Calculated properties

When orthorhombic CuTmEuTe₃ in Cmcm is calculated with DFT-PBE, the volume is 28.8 Å³/atom. We ran DFT (r2SCAN) on orthorhombic CaO₆ in Fddd and found that its volume is 15.3 Å³/atom. In experiments on K2Te3 (Pnma), the volume is 37.70 Å³/atom (diffraction). We ran r2SCAN+rVV10 on orthorhombic potassium tritelluride (K₂Te₃) in Pnma and found that its volume is 36.8 Å³/atom. We ran DFT (r2SCAN) on monoclinic RuMgLaBaO₆ in Pc and found that its volume is 12.7 Å³/atom.